Computed values

cubic Laves phase Co₂Nb | revPBE+D3 | net moment: 0.0 μB/atom
B1 HLi | PBEsol | static permittivity: 14; vs expt.: static permittivity 12.9
jacobsite (Fe₂MnO₄) | optB86b-vdW | volume: 11 Å³/atom; vs expt.: volume 10.96 Å³/atom (diffraction)
B₆Sr (#221) | HSE06 | calculated least direct gap: 0.45 eV; vs expt.: band gap 1.0 eV (cubic hexaboride (CaB6 type), 20 K, ARPES)
chalcopyrite P₂SnZn (#122) | MS2 | isotropic shear modulus: 41.1 GPa | isotropic Young's modulus: 104 GPa | isotropic Poisson's ratio: 0.262 | elastic constant C11: 108 GPa | elastic constant C12: 54.5 GPa | elastic constant C13: 54.4 GPa
Ba3NiTa2O9 (P-3m1) | r2SCAN0 | calculated band gap: 6.2 eV
GeLi₂O₃ (#36) | r2SCAN0 (remark: without LO-TO splitting) | top optical phonon: 846 cm-1
YAH (AlO₃Y) | SCAN | energy of formation: -3.6 eV/atom; vs expt.: AlO3Y (perovskite, Pnma): formation enthalpy -1813.4 kJ/mol (298 K)
La₃LuSe₆ (#58), structure from r2SCAN with the rVV10 vdW correction | HISS | calculated least direct gap: 1.28 eV; vs expt.: band gap 1.26 eV (powder, diffuse reflectance)
K₃S₄Sb (#36) | PBEsol | lattice constant a: 10.586 Å | lattice constant b: 11.266 Å | lattice constant c: 7.648 Å; vs expt.: a = 10.712, b = 11.289, c = 7.705 Å (diffraction, on the paper's own axes)
MoF5 (C2/m) | HSE06 (remark: it relaxed far from the starting structure) | energy of formation: -2.6 eV/atom; vs expt.: formation enthalpy -1387.4 kJ/mol, or -2.3966 eV/atom (monoclinic, 298 K)
spinel Cr₂HgSe₄ | PBE+D3 (remark: D3 may have made this false) | lattice constant a: 10.723 Å; vs expt.: a = 10.743 Å (spinel)